DFT results

MACE-MPA-0 (machine-learned potential) predicts that cubic copper(II) aluminate (Fd-3m) has an atomic volume of 9.7 A^3/atom. Experiment gives it a volume of 9.40 Å³/atom (diffraction). PBEsol+DMFT predicts that orthorhombic Mn5FeC2 (Pmn2_1) has a largest long-lived d-shell local moment in the paramagnetic state of 0.568 Bohr magnetons, a maximum equal-time d-shell moment of 2.054 Bohr magnetons and an effective mass enhancement of 1.566. PBEsol predicts that Sn3CuAg2 (R-3c) has an atomic volume of 21.1 A^3/atom. r2SCAN gives K_Ba in orthorhombic Ba2Au4Sn3Sb (C222) (1 in 6) a D(E) averaged from about 0.4 eV below to about 0.4 eV above E_F of 0.436 states/eV per atom.